K₂La₂SiC₃O₁₂ (space group Pm, monoclinic) was studied in DFT-PBEsol, where its mean atomic volume equals 14 A^3/atom.

CuTiO₂ (space group R-3m, rhombohedral) was studied in SevenNet-l3i5 (machine-learned potential), where its mean atomic volume equals 12 A^3/atom.

Within DFT (LDA), HfWC₂ (space group P-6m2, hexagonal) is found to have a mean atomic volume of 11 A^3/atom.

BaSrZrTiO6 (space group F-43m) was studied in DFT (r2SCAN), where its mean atomic volume equals 13 A^3/atom.

CuNiSeS (space group P3m1, trigonal) was studied in SevenNet-l3i5 (machine-learned potential), where its mean atomic volume equals 18 A^3/atom.

WP (space group I4₁md, tetragonal) was studied in SevenNet-l3i5 (machine-learned potential), where its mean atomic volume equals 14 A^3/atom. Experimentally, WP (Pnma) has a volume of 14.39 Å³/atom (diffraction).

Within r2SCAN+D3(BJ)-ATM, Sc3In4GaBAl3N12 (space group P3) is found to have a mean atomic volume of 13 A^3/atom.

Within DFT (r2SCAN), Si₃Ge₃N₈ (space group Pm, monoclinic) is found to have a mean atomic volume of 11 A^3/atom.

MgCdZn2O4 (space group P3m1) was studied in DFT (LDA), where its mean atomic volume equals 12 A^3/atom.

CoAg₂Cu (space group P4mm, tetragonal) was studied in MACE-MPA-0 (machine-learned potential), where its mean atomic volume equals 15 A^3/atom.

Within DFT (LDA), Cd3STe2 (space group P31m) is found to have a mean atomic volume of 29 A^3/atom.

Within MACE-MPA-0 (machine-learned potential), ZrTi₃N₄ (space group P4/mmm, tetragonal) is found to have a mean atomic volume of 10 A^3/atom.

HfWO₄ (space group Cmmm, orthorhombic) was studied in DFT (r2SCAN), where its mean atomic volume equals 12 A^3/atom.

Pb₃Si₂C (space group I-4m2, tetragonal) was studied in MACE-MPA-0 (machine-learned potential), where its mean atomic volume equals 26 A^3/atom.

HfTiSi₂ (space group Pmn2₁, orthorhombic) was studied in DFT-PBE, where its mean atomic volume equals 16 A^3/atom.

alpha-BeCl₂ (space group Ibam, orthorhombic) was studied in PBEsol+D3, where its mean atomic volume equals 21 A^3/atom. Measurements on it find a volume of 22.58 Å³/atom (diffraction).